DFT results

TiMoRu6 (P-6m2) | DFT (PBEsol) | a-axis length: 5.449 Å | lattice parameter c: 4.287 Å | volumetric mass density: 11.30 g/cc | nearest-neighbor distance averaged over all atoms: 2.655 Å | shortest center-to-vertex distance in the Ti coordination polyhedron: 2.649 Å | largest Ti–ligand distance in the first coordination shell: 2.724 Å
wurtzite AlAs, -2.4% uniaxial strain parallel to [11-20] | DFT (PBEsol) | lowest zone-center optical phonon frequency (negative if imaginary): 65.28 1/cm | average ε_∞: 9.512 [experimental value: unstrained AlAs (F-43m): electronic permittivity = 8.16]
monoclinic ZrO₂ (P2₁/c), under 7.5 GPa pressure | LDA (VWN) (remark: doubtful: it includes the strain energy of another functional's geometry) | H − H(P42/nmc): 5.360 meV atom⁻¹
Ge₂HfZrO₆ (R3m) | PBE0 (remark: doubtful: the step to a band edge, which was taken from another method's bands, may not hold here) | calculated minimum direct band gap: 5.550 eV